crystal, symmetry, case, theory, remark, result, experiment
CdZn7O8, Amm2, "Ni substituting for Zn (site 1 of 4), 1 in 14", optB88-vdW, doubtful, calculated maximum bandgap in the neighbourhood of the Fermi energy 0.350 eV, -
chalcopyrite ZnSiP2, I-42d, -, PBEsol+SOC, -, calculated maximum bandgap in the neighbourhood of the Fermi energy 1.180 eV; calculated energy separation between the highest filled and lowest empty states 1.180 eV, "band gap 2.1 eV (chalcopyrite, earlier experiments on single crystals)"
monoclinic SnSi₆Ge₇, Cm, "C_Ge center (site 7 of 7), 1 in 21", HSE06, -, calculated maximum bandgap in the neighbourhood of the Fermi energy 0.740 eV; calculated energy separation between the highest filled and lowest empty states 0.740 eV, -
As2SSe2, C2/m, "Sb substituting for Se (3-fold site), 1 in 12", r²SCAN+D3(BJ), -, calculated maximum bandgap in the neighbourhood of the Fermi energy 0.627 eV; calculated energy separation between the highest filled and lowest empty states 0.000 eV, "undoped As2SSe2 (amorphous): optical gap 1.62 eV (298 K, photon energy where absorption coefficient is about 8 cm-1, optical transmission)"